Simulation summary

With r2SCAN, we obtain for the Cr(Sn) defect in Cd₂Sn₂GeO₈ (#2) (1 in every 4 substituted) a net spin moment of the cell of 1.998 μB and a largest spin moment on one atom of 2.100 μB.
With HSE06, we obtain for the (110) surface plane of rock-salt CaSe (#225) (8.4 Å thin film) a calculated band gap of 2.89 eV. In the lab, bulk CaSe (Fm-3m) shows a band gap of 3.85 eV.
Calculations on the (100) surface of ZrO2 (Pca21) (8.0 Å film) with AM05 yield an ionization energy of 6.85 eV.
With HSE06, we obtain for a 2D slab of C (remark: doubtful) a work function of 4.28 eV.
With revPBE, we obtain for the (001) surface plane of CoWP (#62) (6.7 Å thin film) a work function of 3.85 eV.
Calculations on the H(O) defect (next to 6 Mg) in ordered Mg₀.₇₅Zn₀.₂₅O (#166) (1 in every 36 substituted) with PBE yield a lattice constant a of 3.037 Å, a lattice constant c of 29.70 Å, a mean distance from the doped site to its 6 nearest neighbours of 2.245 Å and a change in volume per atom of 1.270 %.
With PBEsol, we obtain for a neutral Te vacancy in Zn2SeTe (R3m) (28-atom cell, from the pure elements) a defect formation energy of 2.56 eV.
With PBE0, we obtain for ordered InSe₀.₂₅S₀.₇₅ (#6) a calculated band gap of 1.97 eV.
With MACE-MPA-0 (machine-learned potential), we obtain for the (10-10) surface plane of Cd₃SSe₂ (#164) (13.6 Å thin film) a surface energy of 0.34 J/m2.
Calculations on Si5C4Ge (Cm) with r2SCAN yield an energy of formation of -0.03 eV/atom.
Calculations on the (010) surface plane of CaV₂O₆ (#12) (5.5 Å thin film) with PBEsol yield a calculated smallest direct gap of 2.666 eV.
With PBEsol, we obtain for ordered BeCd₀.₅Zn₀.₅Se₂ (#8) a density of 5.150 g/cm³, a mean distance to the nearest neighbour of 2.298 Å, a lattice constant a of 12.80 Å, a lattice constant b of 3.841 Å, a lattice constant c of 6.800 Å and a β of the conventional cell of 99.22 °.
Calculations on the (010) surface plane of SrTaNO₂ (#26) (23.0 Å thin film) with PBE yield an ionization energy of 5.58 eV.
With PBE, we obtain for the (110) surface of InN (F-43m) (8.9 Å film) an electron affinity of 4.76 eV. In the lab, InN (P63mc) shows an electron affinity of 5.8 eV.
With HSE06@PBE, we obtain for the (100) surface of TlGaSeTe (P4/mbm) (8.5 Å film) an electron affinity of 4.63 eV.
With TPSS, we obtain for the (110) surface plane of ordered Ge₀.₄Si₀.₆ (#12) (film thickness: 7.7 Å, termination: H) an electron affinity of 3.34 eV.
Calculations on a 2D slab of TaVMoO₈ with PW91 (remark: doubtful) yield an ionization energy of 8.93 eV.
Calculations on the (11-20) surface plane of LaNi₂Si (#166) (6.0 Å thin film) with r2SCAN yield a density of states within about 0.2 eV of the Fermi level of 0.989 states/eV per atom.
Calculations on the Sb(Ge) defect in Sn₂CGe (#156) (1 in every 9 substituted) with PBE yield a lattice constant a of 3.967 Å, a lattice constant c of 6.747 Å, a mean distance from the doped site to its 4 nearest neighbours of 2.785 Å and a change in volume per atom of 1.741 %.
Calculations on the Na(Ca)⁰ defect in Na₃CaLuSe₄ (#215) (36-atom supercell, referenced to the pure elements) with PBEsol yield a defect formation energy of 2.05 eV.
With PBE, we obtain for LiNiAl₂ (#225) a density of states within about 0.4 eV of the Fermi level of 0.247 states/eV per atom.
With PBEsol, we obtain for the Cu(Fe) defect (site 3 of 4) in Fe₇Co₄Ni₃ (#123) (doped with 7.14% copper) a density of states within about 0.4 eV of the Fermi level of 0.965 states/eV per atom, a spin polarisation near the Fermi level of -65.71 %, a net spin moment of the cell of 52.88 μB and a largest spin moment on one atom of 2.744 μB.
Calculations on a 2D slab of MoSe₂ with PBEsol yield an electron affinity of 3.79 eV.
With PBE, we obtain for the (001) surface plane of rutile-type VF₂ (8.2 Å thin film) a work function of 2.54 eV.